Computed values

When IrAg2Cu2Al5 [Cm] is calculated with PET-OMat-S (machine-learned potential), the polycrystalline shear modulus in the Voigt-Reuss-Hill approximation is 46.35 GPa, the Hill Young's modulus EH is 121.0 GPa, the Poisson's ratio (Voigt–Reuss–Hill average) is 0.305, the longitudinal wave speed cL in a polycrystal is 4.851 km s⁻¹, the aggregate shear-wave velocity VS is 2.569 km s⁻¹ and the θD^el is 340.4 K. When rhombohedral RbFeF₆ [R3̄] is calculated with DFT (PBEsol) (remark: doubtful), the average electron effective mass is 5.29 m0. We ran SevenNet-0 (machine-learned potential) on orthorhombic CaPdF₅ [Immm] (remark: doubtful: it relaxed to a cell whose proportions differ from the given one's by over 8%; without LO-TO splitting) and found that its ω_max(Γ) is 493 cm⁻¹. We ran SevenNet-l3i5 (machine-learned potential) on Ca3SeO6 [R-3] (remark: without LO-TO splitting) and found that its ω_max(Γ) is 678 cm⁻¹. When RhSeSO8 [Cm] is calculated with rev-vdW-DF2, the net magnetic moment μ is 0.1 μ_B/atom. When trigonal Cu₄In₃Sn₃ [P3m1] is calculated with DFT (LDA) (remark: doubtful: it includes the strain energy of another functional's geometry), the formation energy is 0.0 eV atom⁻¹. We ran DFT (PBEsol) on UPd2Si2 [I4/mmm] and found that its formation energy is -0.6 eV atom⁻¹. When triclinic C₈H₆I₄ [P1̄] (at a pressure of 4.5 GPa) is calculated with TASK, the average electron effective mass is 1.72 m0. We ran AM05 on orthorhombic Ni₂In [Pnma] (+1% [001] uniaxial strain) and found that its calculated band gap Eg is 0.0 eV. When Pt2Ni3Pb4 [P3m1] (on the lattice of Pt2Ni3Sn4) is calculated with MACE-MPA-0 (machine-learned potential), the bulk modulus B0 is 154 GPa. We ran HSE06+BSE on tetragonal CdSiN₂ [I4̄2d] (under biaxial strain of +2.4% in the (001) plane, other dimensions fixed) and found that its RI at 589 nm (incl. excitons) is 2.447. We ran HISS on Hf5Ru3 [P4/mmm] and found that its calculated band gap Eg is 0.0 eV. We ran DFT (r2SCAN) on a sheet of Hf₂SSe₃ and found that its formation energy is -1.6 eV atom⁻¹. We ran DFT (PBEsol) on tetragonal ZrAu₄ [I4/m] and found that its N(E) within ~0.2 eV of EF is 0.386 states/eV per atom. We ran SevenNet-0 (machine-learned potential) on orthorhombic Zn₅MnPt₆ [Immm] (remark: not the ground state) and found that its polycrystalline shear modulus in the Voigt-Reuss-Hill approximation is 34.41 GPa, its Hill Young's modulus EH is 96.81 GPa, its Poisson's ratio (Voigt–Reuss–Hill average) is 0.407, its longitudinal wave speed cL in a polycrystal is 3.876 km s⁻¹, its aggregate shear-wave velocity VS is 1.536 km s⁻¹ and its θD^el is 211.4 K. We ran rVV10 on orthorhombic O (oxygen) [Cmme] (remark: doubtful) and found that its ⟨dNN⟩ is 1.226 Å, its b-axis lattice constant is 7.669 Å and its c-axis length is 4.037 Å. When rhombohedral Sc₂Al₃BN₆ [R3] (under biaxial strain of +3% in the (0001) plane, other dimensions fixed) is calculated with DFT (PBEsol), the average electron effective mass is 1.52 m0. We ran r2SCAN-L on Ag3AsO4 [P-43n] (-3% biaxial strain in the (001) plane, other dimensions held) and found that its N(E) within ~0.4 eV of EF is 0.271 states/eV per atom. When rocksalt magnesium sulfide is calculated with MS1, the average volume per atom is 18 Å³ per atom. Experimentally, it has a volume of 17.61 Å³/atom (diffraction). We ran DFT (PBEsol) on RbLiWO4 [P31c] and found that its average volume per atom is 18 Å³ per atom. When rhombohedral Cd₃Al₂O₆ [R3m] is calculated with DFT (PBEsol), the formation energy is -1.8 eV atom⁻¹. We ran DFT (r2SCAN) on hexagonal FeSe (iron selenide) [P6₃/mmc] (remark: doubtful: it relaxed to a cell whose proportions differ from the given one's by over 8%) and found that its N(E) within ~0.2 eV of EF is 1.363 states/eV per atom, its average vF is 1.194 10⁵ m/s, its spin polarisation in the vicinity of the Fermi level is -91.21 % and its maximum site-projected spin moment is 3.549 μB. We ran DD-r2SCANH on wurtzite-derived Zn₂PN₃ (+1.2% [100] uniaxial strain) and found that its calculated band gap Eg is 4.6 eV. Measurements on Zn2PN3 (Cmc21) find an optical gap of 3.7 eV (at an unstated temperature, by diffuse reflectance spectroscopy, on a powder). We ran PET-OMat-S (machine-learned potential) on tetragonal CoNi₅ [P4/mmm] and found that its polycrystalline shear modulus in the Voigt-Reuss-Hill approximation is 95.17 GPa, its Hill Young's modulus EH is 246.5 GPa, its C11 is 361.1 GPa, its C12 is 84.66 GPa, its C13 is 158.6 GPa and its C33 is 279.4 GPa.